## SnPr2S5 [Pbam]
PBE results
remark: 4f moments left out
magnetic moment per atom: 0.00 μ_B/atom

## γ-silver iodide
r²SCAN+rVV10 results
average volume per atom: 34.6 A^3/atom
observed: volume = 34.31 Å³/atom (diffraction)

## Ta5LaB4C2 [Pmmm], no spin
PBE results
calculated density: 12.25 g/cc
cohesion energy: 7.71 eV/atom
Fermi-level density of states: 0.40 per eV per atom

## CsHIF7 [Amm2]
PBE results
ΔE_f: -1.86 eV/atom

## KMg2Fe3S7 [R3m]
r²SCAN, by a search for non-collinear orders results
M_tot (noncollinear): 0.00 μB per formula unit

## ThSb2 (thorium diantimonide) [P4/nmm]
r2SCAN results
average volume per atom: 29.9 A^3/atom
observed: volume = 28.97 Å³/atom (diffraction)

## ReWNa2O6 [Fm-3m]
r2SCAN results
average volume per atom: 11.6 A^3/atom

## Pd2Sn [I4/mmm], no spin
r2SCAN results
ΔE_f: -0.42 eV/atom

## Ca2MnO3 [P-3m1], double counting: following, kelvin: 600
PBEsol+DMFT at 600 K results
percentage of magnetic-ion-derived states at the poorer edge of the DMFT gap E_g, reported as 0 if E_g is zero or set by a wide band: 13 %
mean long-time local moment on manganese in dynamical mean-field theory: 4.9 μ_B

## Cu2Sc6S7 [R-3]
PBE results
calculated density: 3.94 g/cc
cohesion energy: 5.03 eV/atom
Fermi-level density of states: 0.31 per eV per atom

## TiAsTe [Immm]
r2SCAN results
ΔE_f: -0.76 eV/atom

## YCaNaS3 [Imm2]
r2SCAN results
average volume per atom: 22.5 A^3/atom

## VMnNaBr6 [C2]
r²SCAN+U+rVV10 results
remark: the magnetic order is undecided
magnetic moment per atom: 0.78 μ_B/atom

## Li4PbO4 (lithium orthoplumbate) [C2]
r2SCAN results
ΔE_f: -1.69 eV/atom

## FeThLiH5 [Imm2], gap: HSE06, wavelength: 589, thickness: 500
an independent-particle absorption spectrum (r²SCAN, shifted to HSE06's gap) results
calculated absorption onset relative to the band gap: 0.23 eV
polarization-dependent absorption edge shift: 0.03 eV
linear absorption coefficient at a wavelength of 589 nm: 8.47 per μm
maximum theoretical power conversion efficiency (PCE) of a solar absorber layer 500 nm thick: 25.1 %
refractive index at 589 nm: 2.78
double refraction for 589 nm light: 0.247

## Rh2PtO4 [P2/m]
r2SCAN results
ΔE_f: -0.73 eV/atom